First-principles data

| Crystal | Space group | Case | Theory | Remark | Result | expt. |
|---|---|---|---|---|---|---|
| orthorhombic Ag1 Cu2 Sn1 | Amm2, No. 38 | +1.5% (100) biaxial strain | PBEsol | doubtful | mean in-plane stress (negative in compression) 1.643 GPa | - |
| CoCu5Sn6 | R-3 | +3% biaxial strain in the (0001) plane, other dimensions held | PBE | - | average DOS within approximately ±0.4 eV of the Fermi level 0.517 states/eV per atom; E_strained − E_unstrained 17.45 meV/atom; mean in-plane stress (negative in compression) 4.971 GPa | - |
| MnVO4 | Cmmm | +2% biaxial strain in the (001) plane | PBE | - | lattice parameter along the a axis 6.481 Å; b lattice parameter 6.565 Å; lattice constant c 2.825 Å; mass per unit volume 4.694 g/cm3; mean nearest-neighbour (NN) spacing 1.908 Å; minimum distance from V to its nearest neighbors 1.908 Å | - |
| monoclinic Ge1 Pd1 Pt1 Si1 | Pm, No. 6 | - | PET-OMat-S (machine-learned potential) | - | mean atomic volume 16 Å^3/atom | - |
| L21 Ru2HfSn | - | - | MACE-MPA-0 (machine-learned potential) | - | Hill shear modulus 107.0 GPa; aggregate Young's modulus Y (VRH) 276.4 GPa; elastic tensor component C11 338.6 GPa; elastic tensor component C12 162.5 GPa; elastic tensor component C44 121.8 GPa; Poisson's ratio (Hill) 0.292 | - |
| ScAlAs2 | P4/mmm | - | PBE | - | avg. Fermi velocity vF 5.747 10⁵ m/s | - |
| tetragonal Nb1 O6 Pb2 Ti1 | P4/mmm, No. 123 | - | PBE | - | mean atomic volume 13 Å^3/atom | - |
| α-MgCl2 | R-3m | at 1 GPa | GW (G0W0 from PBE) | - | computed smallest direct gap 8.118 eV | MgCl2 (R-3m) at ambient pressure: band gap 9.2 eV |
| cubic WSi2 (tungsten silicide) | Fm-3m, No. 225 | - | WC | - | mean atomic volume 17 Å^3/atom | WSi2 (I4/mmm): volume 13.48 Å³/atom (diffraction) |
| rhombohedral Co1 Cu2 Ni2 | R3m, No. 160 | -0.75% (0001) biaxial strain | PBEsol | - | mean atomic volume 11 Å^3/atom | - |
| trigonal ordered In0.25Ga0.75Se0.75S0.25 | P3m1, No. 156 | [0001] axis strained uniaxially by +1.5% | PBE0 | - | computed energy band gap 2.5 eV | - |
| rhombohedral ordered ZnSn0.5Ge0.5O3 | R3, No. 146 | under uniaxial strain of +3% in the [0001] direction, other dimensions fixed | rigid-ion Morse (force field) | - | E_strained − E_unstrained 10.11 meV/atom; axial stress under uniaxial loading (tensile positive) 10.37 GPa | - |
| wurtzite AlN | P63mc | -1% biaxial strain in the (0001) plane | PBE | - | lowest zone-centre optic mode frequency (negative when imaginary) 233.4 1/cm | - |
| CdSnS2 | P4mm | - | r2SCAN+rVV10 | doubtful | average DOS within approximately ±0.2 eV of the Fermi level 0.061 states/eV per atom | - |
| AlB7N8 | Amm2 | - | HSE06@PBE | - | computed smallest direct gap 4.597 eV | - |
| rhombohedral Ca4 Ga1 Sb1 | R-3m, No. 166 | - | PBEsol | - | lattice parameter along the a axis 5.166 Å; lattice constant c 25.48 Å; mass per unit volume 2.976 g/cm3; mean nearest-neighbour (NN) spacing 3.079 Å | - |
| hexagonal InS (indium(II) sulfide) | P-6m2, No. 187 | ε_biax = +3% in the (0001) plane, all other strains zero | PET-MAD-S 1.6+D3(BJ) (machine-learned potential) | - | E_strained − E_unstrained 15.82 meV/atom; mean in-plane stress (negative in compression) 2.922 GPa | - |
| orthorhombic WB4 (tungsten tetraboride) | Immm, No. 71 | - | PBEsol | - | average DOS within approximately ±0.2 eV of the Fermi level 0.083 states/eV per atom; Hill shear modulus 259.8 GPa; aggregate Young's modulus Y (VRH) 605.8 GPa | - |
| Sn2TeSe | - | sheet, on the lattice of Ge2TeSe | PBE | - | mean nearest-neighbour (NN) spacing 2.863 Å; distance between the outermost atomic planes 3.126 Å; avg. 1NN shell distance (Sn site) 2.973 Å | - |
| tetragonal Cu2 O2 Sr1 | I41/amd, No. 141 | - | r2SCAN | - | lattice parameter along the a axis 5.458 Å; lattice constant c 9.843 Å; mass per unit volume 5.590 g/cm3; mean nearest-neighbour (NN) spacing 1.964 Å; minimum distance from O to its nearest neighbors 1.841 Å; distance from oxygen to the furthest atom in its first coordination sphere 1.841 Å | a = 5.48, c = 9.82 Å, density 5.51 g/cm³ (single crystal, direct density measurement) |
| MgZnGe2O6 | R3 | +2% biaxial strain in the (0001) plane | MACE-MPA-0 (machine-learned potential) | - | mean atomic volume 10 Å^3/atom | - |
| orthorhombic BN (boron nitride) | Fmm2, No. 42 | ε_biax = +1.5% in the (010) plane, all other strains zero | GFN1-xTB (tight binding) | - | E_strained − E_unstrained 13.37 meV/atom; mean in-plane stress (negative in compression) 14.82 GPa | - |
| rock-salt CdS | Fm-3m | - | PBEsol | without LO-TO splitting | highest Γ-point phonon frequency 143 1/cm | CdS (F-43m): highest zone-centre phonon 246 cm⁻¹ (film, 4.1 nm, 100 K, in situ resonant Raman) |
| trigonal ordered MoS0.25SeTe0.75 | P3m1, No. 156 | - | vdW-DF-cx | - | computed energy band gap 0.0 eV | - |
| trigonal Cd2 Hg1 S3 | P3m1, No. 156 | - | PBEsol0 | - | computed smallest direct gap 1.881 eV | - |
| hexagonal Ag2 Y1 | P6/mmm, No. 191 | using the YGa2 cell parameters | MACE-MPA-0 (machine-learned potential) | - | lowest zone-centre optic mode frequency (negative when imaginary) -63.66 1/cm | - |
| Y2CoNi11P7 | Pm | - | PBE | - | largest on-site spin moment 0.000 Bohr magnetons | - |
| BaMo6S8 Chevrel phase | - | +0.8% (0001) biaxial strain | PBEsol | - | relative change in the (0001) interplanar spacing -0.272 % | - |
| tetragonal Fe2 O6 Pb1 Sn1 | P4/mmm, No. 123 | - | PET-OMat-S (machine-learned potential) | without LO-TO splitting | highest Γ-point phonon frequency 567 1/cm | - |
| monoclinic ordered Sn0.5Ge0.5Si2N4 | Pm, No. 6 | - | PBE | - | electron effective mass 0.42 m_e | - |
| α-Ga2O3 | R-3c | +2% uniaxial strain along [0001], other dimensions held | PET-OMAD-S (machine-learned potential) | - | E_strained − E_unstrained 3.936 meV/atom; axial stress under uniaxial loading (tensile positive) 6.380 GPa | - |
| alpha-aluminum(III) oxide | R-3c, No. 167 | 15 GPa | PBE | - | computed smallest direct gap 6.778 eV | Al2O3 (sapphire, R-3c) at ambient pressure: band gap 9.0 eV (300 K) |